(010)-oriented InGaN2 surface (#26), 11.7 Å film by DFT (PBEsol) => calculated min. direct gap 0.526 eV; vs experimental value: In0.5Ga0.5N (alloy, wurtzite, P63mc): band gap = 1.75 eV (film, 295 K, optical absorption)
(11-20)-oriented Al2O3 surface (#148), 4.8 Å film by PBE0@PBE => calculated min. direct gap 6.057 eV; vs experimental value: bulk Al2O3 (α, R-3c): band gap = 8.8 eV (300 K)
(001)-oriented CaO surface, 14.3 Å film by DFT (PBEsol) => calculated min. direct gap 3.065 eV; vs experimental value: bulk CaO (NaCl structure, Fm-3m): smallest direct gap = 6.88 eV (2 K, at X)
WSSe (#164), nanosheet, 2 layers by DFT-LDA => calculated min. direct gap 1.780 eV; vs experimental value: WSSe (alloy, P63/mmc): optical gap = 1.77 eV (1 layer, micro-photoluminescence peak)
SnGeS2 (Pmc21), sheet, 3 layers by rev-vdW-DF2 => calculated min. direct gap 1.044 eV
GaAs (#166) by PBE0@PBE => calculated min. direct gap 1.745 eV; vs experimental value: GaAs (zincblende, F-43m): band gap = 1.43 eV
(11-20)-oriented Sn3SeTe2 surface (#164), 4.5 Å film by hybrid DFT (HSE06) => calculated min. direct gap 1.587 eV
SrHfCO (R3m), (11-20) surface, 3.4 Å film by DFT (PBE) => calculated min. direct gap 0.727 eV
Ca2Ge (Pnma), (010) surface, 9.6 Å film by DFT (r2SCAN) => calculated min. direct gap 0.317 eV
(110)-oriented InAlGaAs3 surface (#20), 11.0 Å film by HSE06@PBE => calculated min. direct gap 0.752 eV
Si4H, sheet, with Br for the outermost H by HSE06@PBE => calculated min. direct gap 2.243 eV
wurtzite CdTe (P63mc) by HSE06@PBE => calculated min. direct gap 1.615 eV; vs experimental value: CdTe (wurtzite, P63mc): band gap = 1.53 eV (nanostructure, micro-photoluminescence)
In2BrI (Amm2), (010) surface, 11.6 Å film by hybrid DFT (HSE06) => calculated min. direct gap 2.062 eV
rock salt InN (#225) by DFT (r2SCAN) => calculated min. direct gap 1.253 eV; vs experimental value: InN (P63mc): band gap = 0.68 eV (300 K, direct)
A-type Y2O3 (P-3m1), (0001) surface, 11.8 Å film by HSE06@PBE => calculated min. direct gap 5.789 eV; vs experimental value: bulk Y2O3 (bixbyite, Ia-3): band gap = 5.5 eV
Sb2S3 (#12) by HSE06@PBE => calculated min. direct gap 1.580 eV; vs experimental value: Sb2S3 (Pnma): smallest direct gap = 1.72 eV (single crystal, direct, optical absorption)